Calculated properties

spinel Cr₂CuS₄, initial space group Fd-3m; MS2; magnetic moment per atom 0.74 μ_B/atom; vs observed: saturation moment per atom = 0.7143 μB (thiospinel)
3R-MoSSe, +2% axial strain in the [112̄0] direction; LDA; m_h* (harmonic average over directions) 0.714 m_e
orthorhombic CoGe₂Ni (space group Pmc2₁), biaxially strained by +0.75% in the (100) plane; PET-OMat-S (machine-learned potential); mean atomic volume 13.5 A^3/atom
hexagonal BaHg₁₀Sr (space group P6/mmm); PBEsol; density ρ 11.64 g/cm³; nearest-neighbor distance averaged over all atoms 3.094 angstrom; lattice parameter a 5.932 angstrom; c-axis length 10.44 angstrom; mean radius of the first coordination shell around the mercury site 3.070 angstrom